Calculated properties

[WC] HfAuGa [F-43m, #216]: calculated lowest direct band-gap energy E_dir = 0.834 eV
[hybrid DFT (HSE06)] orthorhombic lanthanum orthotantalate: calculated lowest direct band-gap energy E_dir = 5.026 eV
[B3LYP+SOC] Al2GeTe [I-42d, #122], under +0.75% shear between [100] and [001]: calculated lowest direct band-gap energy E_dir = 2.097 eV
[r2SCAN+D4] Cs2LiAg3F6 [C2, #5]: calculated lowest direct band-gap energy E_dir = 1.879 eV
[MS2] CaMoS4 [I41/a, #88]: calculated lowest direct band-gap energy E_dir = 0.678 eV
[hybrid DFT (HSE06)] ordered Sr0.5Ca0.5O [P4/mmm, #123], fixed CaCdO2 cell: calculated lowest direct band-gap energy E_dir = 4.600 eV
[DFT (PBEsol)] rocksalt calcia, under +1.5% shear between [110] and [001]: calculated lowest direct band-gap energy E_dir = 3.893 eV; vs experiment: unstrained CaO (NaCl type, Fm-3m): smallest direct gap = 6.88 eV (single crystal, 2 K, direct gap at X point)
[GLLB-SC] Pb4Cd2S3Se3 [C2/m], +0.75% uniaxial strain along [010]: calculated lowest direct band-gap energy E_dir = 1.158 eV
[hybrid DFT (HSE06)] Cs2ZnO2 [Ibam, #72]: calculated lowest direct band-gap energy E_dir = 3.458 eV
[DFT (PBEsol)] HfZrSi2O8 [I-4, #82], (001) plane strained biaxially by +2.4%: calculated lowest direct band-gap energy E_dir = 4.255 eV
[HSE06+D3(BJ)] InSbS3 [C2/m, #12]: calculated lowest direct band-gap energy E_dir = 1.909 eV
[r2SCAN-L] LiAgZnSiSe4 [I-4, #82]: calculated lowest direct band-gap energy E_dir = 1.546 eV
[DD-PBE0] Lu3TaO7 [C2221, #20], fixed La3TaO7 cell: calculated lowest direct band-gap energy E_dir = 5.706 eV
[hybrid DFT (HSE06)] ordered AlSb0.25P0.75 [P21, #4]: calculated lowest direct band-gap energy E_dir = 1.143 eV
[M06-2X] rhombohedral bismuth(III) telluride [R-3m, #166], under 1.5 GPa: calculated lowest direct band-gap energy E_dir = 3.130 eV; vs experiment: Bi2Te3 (R-3m) at ambient pressure: smallest direct gap = 0.18 eV
[hybrid DFT (HSE06)] ZnCd2S3 [Cmc21, #36]: calculated lowest direct band-gap energy E_dir = 2.537 eV
[r2SCAN0] Na2LaBiTeS3 [Pm], +0.5% uniaxial strain along [001]: calculated lowest direct band-gap energy E_dir = 3.522 eV
[MS0] MgInAlO4 [R3m, #160], +3% uniaxial strain parallel to [0001]: calculated lowest direct band-gap energy E_dir = 3.349 eV
[hybrid DFT (HSE06)] Cu2SnTe3 [Imm2, #44], under 6 GPa (remark: doubtful): calculated lowest direct band-gap energy E_dir = 0.514 eV
[vdW-DF-cx] 2H-molybdenum(IV) telluride, (0001)-plane biaxial strain: +2%, cell clamped out of plane: calculated lowest direct band-gap energy E_dir = 0.853 eV; vs experiment: unstrained MoTe2 (P63/mmc): smallest direct gap = 1.06 eV (spectroscopic ellipsometry)
[HISS] RuPtO4 [Cmmm, #65], (001) plane strained biaxially by -1.2% (remark: doubtful: the run may have ended in a false, metastable or unconverged electronic or spin state): calculated lowest direct band-gap energy E_dir = 0.844 eV
[LAK] Ag2InScO4 [P-3m1, #164]: calculated lowest direct band-gap energy E_dir = 2.307 eV
[DFT (PBEsol)] Na2Li2CaP2 [R-3m, #166]: calculated lowest direct band-gap energy E_dir = 1.334 eV
[hybrid DFT (HSE06)] silicon(IV) selenide [P63mc, #186]: calculated lowest direct band-gap energy E_dir = 1.562 eV